Simulation summary

## TiInN2 (space group P4/mmm), at the lattice parameters of HfTiN2
PET-OMat-S (machine-learned potential) results
elastic stiffness coefficient c44: 72.97 GPa
isotropic Poisson ratio (VRH): 0.336
longitudinal wave velocity of the polycrystalline aggregate: 7.269 km/s
transverse elastic wave velocity in the polycrystal: 3.612 km/s
Debye characteristic temperature from elastic data: 546.4 K

## BaSnS2 (space group R-3m)
PET-OMat-S (machine-learned potential) results
elastic stiffness coefficient c44: 35.72 GPa
isotropic Poisson ratio (VRH): 0.275
longitudinal wave velocity of the polycrystalline aggregate: 4.137 km/s
transverse elastic wave velocity in the polycrystal: 2.304 km/s
Debye characteristic temperature from elastic data: 247.2 K
expt.: BaSnS2 (monoclinic, P21/c): Debye temperature = 198 K (powder, calorimetric, heat capacity)

## cristobalite-like boron phosphate
PET-OMAD-S (machine-learned potential) results
elastic stiffness coefficient c44: 64.62 GPa
isotropic Poisson ratio (VRH): 0.103
longitudinal wave velocity of the polycrystalline aggregate: 7.030 km/s
transverse elastic wave velocity in the polycrystal: 4.676 km/s
Debye characteristic temperature from elastic data: 690.6 K

## NaKHgTe2 (space group P-4m2)
PET-OMAD-S (machine-learned potential) results
elastic stiffness coefficient c44: 4.78 GPa
isotropic Poisson ratio (VRH): 0.386
longitudinal wave velocity of the polycrystalline aggregate: 2.574 km/s
transverse elastic wave velocity in the polycrystal: 1.109 km/s
Debye characteristic temperature from elastic data: 112.6 K

## NiCuAl4 (space group P4/mmm)
MACE-MPA-0 (machine-learned potential) results
elastic stiffness coefficient c44: 46.61 GPa

## ordered Sc0.25In0.25Al0.5N (space group I-4)
PET-OMAD-S (machine-learned potential) results
elastic stiffness coefficient c44: 95.50 GPa
isotropic Poisson ratio (VRH): 0.324
longitudinal wave velocity of the polycrystalline aggregate: 7.485 km/s
transverse elastic wave velocity in the polycrystal: 3.818 km/s
Debye characteristic temperature from elastic data: 549.3 K

## Ni7Au (space group Fm-3m), at the lattice parameters of CuNi7
PBEsol results
elastic stiffness coefficient c44: 165.2 GPa
largest single-site spin moment (m_max): 0.687 Bohr magnetons
isotropic Poisson ratio (VRH): 0.334
longitudinal wave velocity of the polycrystalline aggregate: 6.202 km/s
transverse elastic wave velocity in the polycrystal: 3.093 km/s
Debye characteristic temperature from elastic data: 472.3 K

## Fe5Ni3Pt2 (space group R-3m)
EAM (force field) results
elastic stiffness coefficient c44: 51.85 GPa